Computed values

| Formula | Space group | System | Method | Atomic volume [Å3/atom] | experiment |
|---|---|---|---|---|---|
| Mg7ZnO8 | R-3m, rhombohedral | - | GGA-PBEsol | 9.4 | - |
| PtCu5Al4 | P3m1, trigonal | biaxial ε∥ = -2.4%, (0001) plane | GGA-PBEsol | 13.1 | - |
| MgTiF6 | P-31c, trigonal | [0001] axis strained uniaxially by -3% | HSE | 12.4 | - |
| KTaN2 | Fd-3m, cubic | - | mBEEF | 21.3 | - |
| PtCu | C2 | -3.6% biaxial strain in the (100) plane | GGA-PBEsol | 12.8 | - |
| NpSbSe | P4/nmm, tetragonal | - | HSE | 26.2 | - |
| Pd2F5 | C2/c, monoclinic | - | GGA-PBEsol | 13.3 | - |
| tetragonal PbO | - | [110] axis strained uniaxially by +2% | rVV10 | 20.9 | unstrained PbO (P4/nmm): volume = 19.65 Å³/atom (30 K, diffraction) |